According to HSE06, monoclinic Zr3(P2S6)2S2 (#12) has a calculated E_gap of 1.13 eV.
According to HSE06, RbNa(NO3)2 (Pc) has a calculated E_gap of 5.22 eV.
According to HSE06, monoclinic Th2HfO6 (#13) has a calculated E_gap of 6.42 eV.
According to HSE06, rhombohedral NaAlGe2Se2 (#160) has a calculated E_gap of 0.00 eV.
According to HSE06, tetragonal Cu2CoTiS4 (#121) has a calculated E_gap of 1.60 eV.
According to r²SCAN+U+rVV10, delafossite CuInO2 (#166) has a calculated E_gap of 0.96 eV.
At the HSE06 level, hexagonal La3CuS5 (#193) shows a calculated E_gap of 1.60 eV.
At the HSE06 level, RbBaNbO4 (P212121) shows a calculated E_gap of 5.95 eV.
At the r²SCAN level, GeO2 (Pa-3) shows a calculated E_gap of 1.93 eV. Experiment gives GeO2 (rutile, P42/mnm) a band gap of 4.68 eV (10 K, optical absorption).
At the HSE06 level, triclinic TeSe (#1) shows a calculated E_gap of 1.02 eV. In experiments on Se0.5Te0.5 (alloy, P3121), the optical gap is 0.75 eV (approximate, nominal composition, optical absorption).
At the HSE06 level, orthorhombic SrMg2O3 (#71) shows a calculated E_gap of 5.03 eV.
At the r²SCANh level, tetragonal Pd2TiO6 (#136) shows a calculated E_gap of 1.20 eV.
According to HSE06, tetragonal Be2SiC2 (#115) has a calculated E_gap of 1.54 eV.
At the HSE06 level, rhombohedral Mn3MoO6 (#146) shows a calculated E_gap of 1.93 eV.
At the r²SCAN level, tetragonal Ni2Pd9CdTe2 (#123) shows a calculated E_gap of 0.00 eV.
According to r²SCAN, tetragonal SrCaAgF5 (#129) has a calculated E_gap of 0.38 eV.
At the GW (G0W0 from r²SCAN) level, K4Mo2O7(O2) (Cm) shows a calculated E_gap of 6.47 eV.
At the HSE06 level, SrTiIrO6 (P312) shows a calculated E_gap of 2.10 eV.
According to r²SCAN, karelianite (V2O3) has a calculated E_gap of 0.00 eV. Experiment gives V2O3 (phase not stated) a band gap of 0.6 eV (approximate, insulating phase below about 150 K).
According to HSE06, cubic AsP (#198) has a calculated E_gap of 1.71 eV. Experiment gives P0.5As0.5 (alloy, Cmce) a band gap of 0.26 eV (absorption edge from polarised infrared reflection).
According to PBEsol, VMn3Al2C2 (P63/mmc) has a calculated E_gap of 0.00 eV.
At the r²SCAN level, orthorhombic Sc8O11 (#19) (nonmagnetic calculation) shows a calculated E_gap of 1.07 eV.
According to r²SCAN, SmCoGe (P4/nmm) (remark: 4f levels left out) has a calculated E_gap of 0.00 eV.
At the r²SCAN+U level, triclinic NiSi2O5 (#2) shows a calculated E_gap of 3.51 eV.
According to r²SCAN, CsPO3 (P21/c) has a calculated E_gap of 5.93 eV.
At the HSE06 level, hexagonal WRe4OsC3 (#187) shows a calculated E_gap of 0.00 eV.
At the HSE06 level, CuAuS (Cmcm) shows a calculated E_gap of 0.70 eV.
According to HSE06, RbMn2AsTe (I4mm) has a calculated E_gap of 1.77 eV.
According to r²SCAN+rVV10, HfSbSe4 (C2/m) (no spin) has a calculated E_gap of 0.82 eV.
At the r²SCAN+rVV10 level, monoclinic NiScAlS4 (#9) shows a calculated E_gap of 1.21 eV.
At the r²SCAN level, orthorhombic MgB (#63) shows a calculated E_gap of 0.00 eV.
According to HSE06, rhombohedral SrGe2Si2O7 (#148) has a calculated E_gap of 4.31 eV.